{"compound": "Al8C3Si3", "space_group": "Cm", "method": "SCAN", "density of states within about 0.4 eV of the Fermi level [states/eV per atom]": 0.166}
{"compound": "chalcopyrite ZnSiP2 (1 1 0) surface", "system": "17.2 Å film", "method": "TPSS", "ionization energy [eV]": 5.57}
{"compound": "HfTaC2 (1 1 0) surface", "space_group": "P4/mmm", "system": "9.1 Å film", "method": "BLYP", "remark": "doubtful: it includes the strain energy of another functional's geometry", "surface energy [J/m²]": 1.14}
{"compound": "α-LiBi (1 1 0) surface", "system": "14.1 Å film", "method": "r2SCAN", "density of states within about 0.2 eV of the Fermi level [states/eV per atom]": 0.411}
{"compound": "C", "space_group": "R-3m", "system": "freestanding sheet, 2 layers", "method": "rev-vdW-DF2", "remark": "doubtful", "work function [eV]": 4.42, "measured": "C (P63/mmc): work function 4.8 eV (film, 7 layers, Kelvin probe force microscopy in ultra-high vacuum)"}
{"compound": "CaSiTe3", "space_group": "R3m", "method": "r2SCAN+rVV10", "remark": "doubtful: it includes the strain energy of another functional's geometry", "formation energy [eV per atom]": -0.47}
{"compound": "In3Al2NAs4", "space_group": "Cm", "system": "Zn substituting for Al (site 2 of 2), 1 in 6", "method": "PBEsol", "lattice constant a [Å]": 6.942, "lattice constant b [Å]": 4.013, "lattice constant c [Å]": 16.86, "mean distance from the doped site to its 4 nearest neighbours [Å]": 2.428, "change in volume per atom [%]": -0.381}
{"compound": "NbMoS4", "space_group": "P-6m2", "system": "under +3% of biaxial strain in the (0001) plane", "method": "PBE+D3(BJ)", "lattice constant a [Å]": 3.323, "lattice constant c [Å]": 11.89}